Calculated properties

[DFT (PBE)] AlCo2Si2 (P-3m1, no. 164): lattice constant a = 3.929 Å, lattice constant c = 4.628 Å
[RPBE] In2Ga2AlAs5 (Cm), Hg substituting for In (site 1 of 2), 1 in 6: computed gap between filled and empty levels = 0.000 eV
[HSE06@PBE] HfSSe (P3m1, no. 156), 2D sheet, 1 layer: electron affinity = 4.62 eV
[DFT (PBE)] zinc-blende GaP (F-43m), neutral Ga vacancy, 32-atom cell (remark: doubtful: the moment doesn't fit the electron count, so bands are partly filled on this k-mesh): net spin moment of the cell = 1.834 μB, largest spin moment on one atom = 0.159 μB
[PBEsol0] ordered Ga0.5Al0.5As0.5P0.5 (P3m1, no. 156): computed band gap = 2.61 eV
[DFT (PBE)] Ni2MgP(100) surface (Pnma, no. 62), 12.8 Å film (remark: doubtful: it includes the strain energy of another functional's geometry): surface energy = 1.34 J/m²
[HSE06@PBE] Ga2AlP3 (I-4m2), (100) surface, 5.8 Å film: computed band gap = 1.08 eV
[DFT (PBE)] ZrTi3N4 (C2/m), (010) surface, 7.6 Å film (remark: doubtful: it includes the strain energy of another functional's geometry): surface energy = 2.74 J/m²
[r2SCAN meta-GGA] rhombohedral AlBiO3(11-20) surface, 5.4 Å film: electron affinity = 1.87 eV
[optB86b-vdW] ordered In0.5Ga0.5S0.5Se0.5 (R3m, no. 160), 2D sheet, 3 layers (remark: doubtful): electron affinity = 4.26 eV
[DFT (PBE)] Fe4Ni (I4/mmm), (001) surface, 21.3 Å film: net moment = 2.26 μB per atom
[DFT (PBE)] SnMnSr2O6 (P-3m1, no. 164): volume = 14.6 Å³ per atom
[DFT (PBE)] PdSn4 (Ccce), (001) surface, 9.8 Å film: density of states within about 0.2 eV of the Fermi level = 0.642 states/eV per atom
[PET-OMAD-S (machine-learned potential)] WGe2 (I4/mmm, no. 139): volume = 14.9 Å³ per atom
[rVV10] Sn5CdO6 (Pmm2, no. 25), V_O⁰ center (site 4 of 4), 24-atom cell: density of states within about 0.4 eV of the Fermi level = 0.139 states/eV per atom
[PW91] anatase-type ZrO2(001) surface, 10.8 Å film (remark: doubtful: it includes the strain energy of another functional's geometry): surface energy = 1.09 J/m² [lab value: ZrO2 (monoclinic, P21/c): mean surface energy = 1.9 J/m² (surface enthalpy, derived from calorimetric data)]
[DFT (PBE)] zinc blende AlP(110) surface (F-43m, no. 216), 5.8 Å film: surface energy = 0.95 J/m²
[r2SCAN meta-GGA] B2SbAs (R3m, no. 160), V_B⁰ center (next to 3 As and 1 Sb), 32-atom cell: mean outward shift of the defect site's first shell of neighbours = 0.010 Å, largest shift of a host atom = 0.127 Å
[MACE-MPA-0+D3(BJ) (machine-learned potential)] HfSnSi2O8 (I-4m2): bulk modulus = 215 GPa
[DFT (PBE)] TiAl, (110) film, about 8 Å thick ({100} on the underlying cubic axes), with Hg for the outermost Al: mean distance to the nearest neighbour = 2.825 Å, height between the outermost atoms = 6.264 Å, distance from a replaced site to the nearest atom of the rest of the film = 2.855 Å
[PBE+D3(BJ)] Al2GaP2As (P3m1), (11-20) surface, 5.9 Å film: ionization potential = 5.55 eV
[r2SCAN meta-GGA] w-BN(10-10) surface (P6_3mc, no. 186), 4.4 Å film: ionization potential = 5.93 eV
[r2SCAN meta-GGA] CdZnTe2 (Cm), (010) surface, 8.8 Å film: ionization potential = 5.51 eV
[DFT (PBE)] monoclinic AlGaO3 (C2/m, no. 12): computed band gap = 3.45 eV [lab value: AlGaO3 (alloy, R-3c): band gap = 6.45 eV (film, XPS energy-loss onset)]
[DFT (PBE)] TiWSi2(010) surface (P-6m2, no. 187), 5.9 Å film: density of states within about 0.2 eV of the Fermi level = 0.907 states/eV per atom
[PET-OMat-S (machine-learned potential)] MgHgGeSe4 (C2): volume = 27.6 Å³ per atom
[MEAM (force field)] L10 PtFe(101) surface, 17.5 Å film: surface energy = 2.32 J/m²
[PET-OMAD-S+D3(BJ) (machine-learned potential)] ZrHf2S3Se3 (Cm, no. 8): shear modulus (Hill average) = 32.25 GPa, Young's modulus (Hill average) = 77.91 GPa, Poisson's ratio (Hill average) = 0.208
[DFT (PBEsol)] ordered Hf0.25Zr0.75O2 (Amm2, no. 38), Zr_i⁰ center, 24-atom cell, from the pure elements (remark: doubtful: it includes the strain energy of another functional's geometry): defect formation energy = 2.30 eV
[DFT (PBE)] Mo3Fe (Fm-3m, no. 225): density of states within about 0.4 eV of the Fermi level = 0.910 states/eV per atom, spin polarisation near the Fermi level = 24.38 %, highest zone-centre vibration of the computed cell = 206.9 cm⁻¹, largest spin moment on one atom = 2.213 μB, energy of mixing from Mo and Fe in the Im-3m structure = 143.4 meV/atom
[PET-OMat-S (machine-learned potential)] Sn2Si4C5Ge (Pm, no. 6), V_Si⁰ center (site 2 of 4), 24-atom cell, from the pure elements: defect formation energy = 2.54 eV
[r2SCAN+D3(BJ)] CuSe (P4/nmm, no. 129), 2D sheet, 1 layer: mean distance to the nearest neighbour = 2.418 Å, height between the outermost atoms = 3.166 Å, lattice constant a = 3.655 Å